HSE gives Sr4Bi2O (space group P21/m) a lattice constant a of 7.073 Å, a lattice constant b of 7.415 Å and a lattice constant c of 9.875 Å.

When ZrSe3 (P21/m) is measured, a = 5.415, b = 3.753 Å (monoclinic quasi-1D ZrSe3, 300 K, powder XRD, on the paper's own axes). r2SCAN+rVV10 gives monoclinic ZrSe3 (space group P21/m, No. 11) a lattice constant a of 5.440 Å, a lattice constant b of 3.763 Å and a lattice constant c of 9.487 Å.

r²SCAN predicts that N at the C position (N_{C}) in hexagonal Ti4AuZnC2 (space group P-6m2, No. 187) (1 out of 8) has a lattice constant a of 3.047 Å, a lattice constant c of 13.62 Å, a mean distance from the doped site to its 6 nearest neighbours of 2.093 Å and a change in volume per atom of -0.561 %.

r²SCAN predicts that monoclinic La2FeAlO6 (space group C2/m, No. 12) (remark: not the ground state) has a lattice constant a of 9.456 Å, a lattice constant b of 5.452 Å and a lattice constant c of 5.500 Å.

HSE gives Sb at the S position (Sb_{S}) (3-fold site) in monoclinic K2SrZn2S4 (space group C2/m, No. 12) (1 out of 24) a lattice constant a of 15.84 Å, a lattice constant b of 4.067 Å, a lattice constant c of 7.947 Å, a mean distance from the doped site to its 3 nearest neighbours of 2.720 Å and a change in volume per atom of 0.683 %.

GGA-PBEsol predicts that K substituting for V in VPd3 (space group Pm-3m) (1 in 8) has a lattice constant a of 3.865 Å, a mean distance from the doped site to its 12 nearest neighbours of 2.859 Å and a change in volume per atom of 2.216 %.

r2SCAN+rVV10 gives PdO2F2 (space group P-1) a lattice constant a of 4.662 Å, a lattice constant b of 5.379 Å and a lattice constant c of 5.634 Å.

r²SCAN predicts that In at the Hg position (In_{Hg}) in orthorhombic MgHg2SSe2 (space group Cmc21, No. 36) (1 out of 12) has a lattice constant a of 12.82 Å, a lattice constant b of 7.386 Å, a lattice constant c of 6.937 Å, a mean distance from the doped site to its 4 nearest neighbours of 2.603 Å and a change in volume per atom of 0.908 %.

r²SCAN predicts that Si at the C position (Si_{C}) in trigonal Sc2C (space group P-3m1, No. 164) (1 out of 9) has a lattice constant a of 3.380 Å, a lattice constant c of 5.703 Å, a mean distance from the doped site to its 6 nearest neighbours of 2.541 Å and a change in volume per atom of 4.199 %.

GGA-PBEsol predicts that rhombohedral RuNiCu2 (space group R3m, No. 160) has a lattice constant a of 2.569 Å, a lattice constant c of 24.73 Å, a density of 10.11 g/cm³, a mean distance to the nearest neighbour of 2.504 Å and a shortest distance between two atoms of 2.498 Å.

r²SCAN predicts that orthorhombic CrIr5 (space group Amm2, No. 38) has a lattice constant a of 4.316 Å, a lattice constant b of 2.715 Å and a lattice constant c of 14.11 Å.

HSE gives I at the S position (I_{S}) (site 1 of 3) in wurtzite-stannite Cu2ZnSiS4 (with 6.25% iodine) a lattice constant a of 7.386 Å, a lattice constant b of 6.622 Å, a lattice constant c of 6.219 Å, a mean distance from the doped site to its 4 nearest neighbours of 2.690 Å and a change in volume per atom of 3.731 %.

r²SCAN predicts that Ga at the As position (Ga_{As}) in cubic Ni2As (space group Fm-3m, No. 225) (with 12.5% gallium) has a lattice constant a of 5.419 Å, a mean distance from the doped site to its 8 nearest neighbours of 2.377 Å and a change in volume per atom of -0.091 %.

r²SCAN predicts that Ru at the Rh position (Ru_{Rh}) (site 1 of 2) in tetragonal IrRh3 (space group I4/mmm, No. 139) (1 out of 24) has a lattice constant a of 3.807 Å, a lattice constant c of 7.625 Å, a mean distance from the doped site to its 12 nearest neighbours of 2.682 Å and a change in volume per atom of -0.041 %.

r²SCAN predicts that tetragonal TiAuAl (space group I4mm, No. 107) has a lattice constant a of 2.941 Å, a lattice constant c of 11.21 Å, a density of 9.309 g/cm³, a mean distance to the nearest neighbour of 2.747 Å and a shortest distance between two atoms of 2.736 Å.

GGA-PBEsol gives Au at the Cu position (Au_{Cu}) (site 1 of 2) in trigonal Co7Ag5Cu2 (space group P3m1, No. 156) (with 16.7% gold) a lattice constant a of 2.643 Å, a lattice constant c of 30.24 Å, a mean distance from the doped site to its 12 nearest neighbours of 2.681 Å and a change in volume per atom of 0.929 %.

GGA-PBEsol gives rhombohedral Co3PtPd (space group R3m, No. 160) a lattice constant a of 2.628 Å, a lattice constant c of 31.33 Å, a density of 12.72 g/cm³, a mean distance to the nearest neighbour of 2.526 Å and a shortest distance between two atoms of 2.401 Å.

r²SCAN predicts that cubic ScHfMo4 (space group F-43m, No. 216) has a lattice constant a of 7.556 Å.

r²SCAN gives Ti at the Cu position (Ti_{Cu}) in wurtzite-stannite Cu2ZnGeS4 (1 out of 8) a lattice constant a of 7.424 Å and a lattice constant c of 6.166 Å.

r²SCAN gives C substituting for N (site 3 of 4) in Zr3Ti5N8 (space group R-3m) (4.17% C) a lattice constant a of 3.098 Å, a lattice constant c of 60.58 Å, a mean distance from the doped site to its 6 nearest neighbours of 2.115 Å and a change in volume per atom of 0.337 %.

r²SCAN gives Al at the Sn position (Al_{Sn}) in orthorhombic ordered Sn0.5Ge0.5O2 (space group Cmmm, No. 65) (with 12.5% aluminum) a lattice constant a of 6.397 Å, a lattice constant b of 6.526 Å, a lattice constant c of 3.019 Å, a mean distance from the doped site to its 6 nearest neighbours of 1.931 Å and a change in volume per atom of -1.568 %.

HSE gives As substituting for O (site 3 of 3) in Ba2WO3F4 (space group Cc) (1 in 12) a lattice constant a of 11.99 Å, a lattice constant b of 9.431 Å, a lattice constant c of 7.407 Å, a mean distance from the doped site to its 2 nearest neighbours of 2.519 Å and a change in volume per atom of 5.755 %.

r²SCAN gives Fe2Pt4Ni3 (space group C2/m) a lattice constant a of 8.216 Å, a lattice constant b of 3.803 Å, a lattice constant c of 7.913 Å, a density of 14.93 g/cm³, a mean distance to the nearest neighbour of 2.578 Å and a β of the conventional cell of 106.0 °.

r²SCAN predicts that Al at the Zn position (Al_{Zn}) in orthorhombic CoPdZnO4 (space group Imma, No. 74) (1 out of 4) has a lattice constant a of 5.836 Å, a lattice constant b of 6.005 Å, a lattice constant c of 8.452 Å, a mean distance from the doped site to its 4 nearest neighbours of 1.796 Å and a change in volume per atom of 1.134 %.